First-principles data

We ran r2SCAN meta-GGA on HfZrO₄ (space group P2₁/m) (remark: without LO-TO splitting) and found that its highest zone-center phonon frequency is 705 cm-1.

When CaBiS₃ (space group C2/m) is calculated with HISS+SOC, the calculated band gap is 1.77 eV.

When B₂NAs (space group P4̄m2) (under uniaxial strain of +0.8% in the [001] direction) is calculated with r2SCAN meta-GGA, the energy relative to the unstrained cell is 0.750 meV/atom and the uniaxial stress, positive in tension is 3.363 GPa.

When TaRu₅Si₄ (space group P4/mmm) (-0.75% biaxial strain parallel to (110)) is calculated with HSE06 hybrid DFT, the volume is 12.8 Å³/atom.

We ran r2SCAN meta-GGA on YAlO₃ perovskite (-2.4% biaxial strain parallel to (001)) and found that its volume is 9.9 Å³/atom. When unstrained YAlO3 (P63/mmc) is measured, the volume is 12.34 Å³/atom (diffraction).

We ran TPSS on Sr₂LuPO₆ (space group Fm3̄m) (initialized in the C2/m phase) and found that its volume is 11.7 Å³/atom.

When TiZr₂Zn₃ (space group P4/mmm) is calculated with SOGGA, the volume is 16.7 Å³/atom.

When Al4P3As (space group R3m) (-0.5% biaxial strain in the (0001) plane) is calculated with DFT (PBEsol), the lowest optical phonon at the zone centre (negative if imaginary) is 66.54 cm⁻¹, the mean lattice thermal conductivity at 300 K is 43.13 W/(m K), the lattice thermal conductivity across the c axis at 300 K is 50.77 W/(m K) and the mean lattice thermal conductivity at 300 K with a single isotope of each element is 43.13 W/(m K).

When Cu₄TeSe₅ (space group I4/m) is calculated with SevenNet-l3i5 (machine-learned potential), the bulk modulus is 78 GPa.

We ran DFT (PBEsol) on CoPdNi₂N (space group P4/mmm) (remark: not the ground state) and found that its formation energy is -0.03 eV/atom.

When Ag₂ZnSiS₂Se₂ (space group Fmm2) is calculated with HSE06 hybrid DFT, the calculated smallest direct gap is 1.773 eV and the hole mass (harmonic mean over directions) is 0.707 m_e.

We ran DFT (PBEsol) on KInC₂O₆ (space group R3̄) (+1.6% biaxial strain parallel to (0001)) (remark: without LO-TO splitting) and found that its highest zone-center phonon frequency is 1388 cm-1.

We ran DFT (PBEsol) on Au₂CrO₂ (space group P3̄m1) (+1% biaxial strain parallel to (0001)) (remark: without LO-TO splitting) and found that its highest zone-center phonon frequency is 551 cm-1.

We ran PET-MAD-S 1.6 (machine-learned potential) on Al₆P₃AsSb₂ (space group P3m1) and found that its shear modulus (Hill average) is 37.25 GPa, its Young's modulus (Hill average) is 94.43 GPa, its elastic constant C11 is 117.4 GPa, its elastic constant C12 is 45.84 GPa, its elastic constant C13 is 34.17 GPa and its elastic constant C33 is 146.8 GPa.

We ran PET-OMat-S (machine-learned potential) on InAl2P2Sb (space group Cm) and found that its transverse speed of sound in a polycrystal is 2.848 km/s and its elastic Debye temperature is 321.0 K.

When rhombohedral LaAlO₃ (space group R3̄c) (-3% biaxial strain parallel to (0001)) is calculated with r2SCAN meta-GGA, the lattice constant a is 5.207 Å, the lattice constant c is 13.29 Å, the density is 6.826 g/cm³, the mean distance to the nearest neighbour is 2.009 Å, the shortest distance from O to its first shell of neighbours is 1.868 Å and the longest distance from O to its first shell of neighbours is 1.868 Å. When unstrained LaAlO3 (R-3c) is measured, a = 5.386, c = 13.191 Å (diffraction). When unstrained LaAlO3 (pseudocubic perovskite, R-3c) is measured, the density is 6.51 g/cm³ (single crystal, 298 K).